Calculated properties

At the PBE level, Sn5Si6 in C2/c (at 2 GPa) shows a mean density of states in a window of roughly ±0.4 eV centred on EF of 0.463 states/eV per atom.
According to r2SCAN, Ta2Al3C4 in P63/mmc (-2% biaxial strain in the (11-20) plane) has a mean atomic volume of 10.9 Å^3/atom.
At the rev-vdW-DF2 level, CuO in Cmce shows a ΔE (vs. P4/nmm phase) of -32.74 meV per atom.
According to rigid-ion Morse (force field), MgZn5O6 in Cm (-1.5% biaxial strain in the (001) plane) has an E_strained − E_unstrained of 2.820 meV per atom and an average in-plane normal stress (+ tensile, − compressive) of -2.603 GPa.
According to PET-OMAD-S (machine-learned potential), monoclinic ZrO2 in P21/c (-3% biaxial strain in the (001) plane) has a mean atomic volume of 11.3 Å^3/atom. Experiment gives unstrained ZrO2 (P21/c) a volume of 11.72 Å³/atom (diffraction).
According to LDA, P-AuBr (+1.2% biaxial strain in the (001) plane) has a hole conductivity effective mass (directional harmonic mean) of 0.641 m₀.
At the LDA level, MgZnO2 in P4/mmm (remark: without LO-TO splitting) shows a top zone-centre optical mode of 517 cm-1.
At the LDA level, Sn5GeSi4 in Imm2 (-1% biaxial strain in the (001) plane) (remark: doubtful: the gap is so narrow that the bands may be inverted) shows a hole conductivity effective mass (directional harmonic mean) of 0.068 m₀.
At the WC level, WRe2 in Fmmm (remark: doubtful) shows an avg. Fermi velocity vF of 6.450 10⁵ m/s.
According to LDA, AsI3 in R-3 (at 2 GPa) has a frequency of the lowest Γ-point optical mode (negative values denote imaginary frequencies) of 49.78 cm-1.
At the PET-OMat-S (machine-learned potential) level, LiCu2P2 in I4/mmm (+2.4% uniaxial strain along [001]) shows an E_strained − E_unstrained of 4.179 meV per atom and a stress along the uniaxial loading direction (positive for tension) of 3.839 GPa.
According to LDA, Hf3Co2Si3 in Cmcm has a mean density of states in a window of roughly ±0.4 eV centred on EF of 0.720 states/eV per atom.